Calculated properties

Formula	Symmetry	System	measured	Method	Computed lowest direct bandgap [eV]
AlBPSb	P3m1	6 GPa	-	PBE0	2.907
BaMg2Sb2	P-3m1	-	-	HSE06@PBE	2.176
BeCdSSe	P3m1	-	-	DFT-PBE	1.108
half-Heusler TiNiGe	F-43m	-	-	DFT-PBE	1.378
BGaNP	P3m1	(0001)-plane biaxial strain: -3%	-	DFT-PBE	0.526
MgS$_{3}$Zn$_{2}$	P3m1	-	-	DFT (LDA)	2.287
HgTe	F-43m	-	band gap = 0.0 eV (300 K)	PBEsol0	0.505
B3 OZn	-	(111) biaxial strain, ε$_{∥}$ = +3%, ε$_{⊥}$ = 0	unstrained OZn (zinc blende, F-43m): band gap = 3.27 eV	GW (G0W0@PBE)	1.566
Bi$_{2}$O$_{2}$Se	I4/mmm	(001)-plane biaxial strain: +1.5%	-	DFT-r2SCAN	1.668
fluorite CdF2	Fm-3m	-	smallest direct gap = 8.7 eV	WC	3.342
delafossite CuAlO2	R-3m	-	-	B3LYP	4.461
cubic F$_{6}$K$_{2}$Si	Fm-3m	12 GPa	F6K2Si (Fm-3m) at ambient pressure: optical gap = 9.6 eV (powder, 7.3 K, exciton peak in synchrotron VUV luminescence excitation spectrum)	HSE06@PBE	11.35
cubic BiLi$_{3}$	-	-	-	GW (G0W0@PBE)	1.766
Ca3NSb	Pm-3m	+1.6% uniaxial strain along [001]	-	DFT-HSE06	1.066
InP	-	(111)-plane biaxial strain: -1%	unstrained InP (F-43m): band gap = 1.34 eV (298 K)	GW (G0W0@PBE)	1.333
hexagonal Li$_{3}$P	P6$_{3}$/mmc	(11-20)-plane biaxial strain: +1%	-	DFT-PBE	2.110
zincblende BrCu	-	2 GPa	BrCu (F-43m) at ambient pressure: band gap = 2.94 eV (298 K)	GW (G0W0@PBE)	1.378
GaP	-	(001)-plane biaxial strain: -2.4%	unstrained GaP (F-43m): smallest direct gap = 2.77 eV (E0 transition)	DFT (LDA)	1.790
wurtzite BP	P6$_{3}$mc	-	BP (F-43m): smallest direct gap = 4.25 eV (film, photo- and electroreflectance)	vdW-DF-cx	2.741
cubic KO$_{3}$Ta	-	-3% strain applied along the [001] axis	unstrained KO3Ta (Pm-3m): smallest direct gap = 4.35 eV (single crystal, spectroscopic ellipsometry)	HSE06@PBE	4.545
AlN	-	(0001)-plane biaxial strain: -2.25%	unstrained AlN (P63mc): band gap = 6.02 eV	HSE06@PBE	5.945
As$_{2}$BGa	P-4m2	(001)-plane biaxial strain: -1.2%	-	DFT-PBEsol	0.577
cubic BAs	F-43m	-	smallest direct gap = 4.12 eV (zinc blende, 300 K, spectroscopic ellipsometry)	AM05	3.238
CaO$_{3}$Si	R-3c	-	-	HSE06@PBE	5.575
rocksalt CaSe	Fm-3m	-	smallest direct gap = 4.9 eV (NaCl type, single crystal, 2 K, direct gap at X point)	TASK	4.310
half-Heusler HfPtGe	F-43m	+2.4% uniaxial strain along [001]	-	GW (G0W0@PBEsol)	1.517
cubic perovskite F$_{3}$KMg	-	(001) biaxial strain, ε$_{∥}$ = +2.4%, ε$_{⊥}$ = 0	-	DFT-HSE06	9.452
calcite-type AlBO$_{3}$	R-3c	-	-	PBE0	8.777
rock-salt SrTe	Fm-3m	at 2 GPa	SrTe (Fm-3m) at ambient pressure: smallest direct gap = 3.6 eV (optical spectroscopy)	DFT-r2SCAN	2.824
half-Heusler ScAuSn	F-43m	at 1.5 GPa	-	DFT-PBEsol	1.417
As$_{2}$CaMg$_{2}$	P-3m1	-	-	GW (G0W0@PBE)	2.465
AlAsInP	Pmm2	(001)-plane biaxial strain: -1.5%	-	HSE06@PBE	1.861